bcc molybdenum, uniaxial [001] strain of +2.4%
functional: DFT (PBEsol)
atomic volume: 15.5 Å³ per atom
expt.: unstrained Mo (Im-3m): volume = 15.57 Å³/atom (diffraction)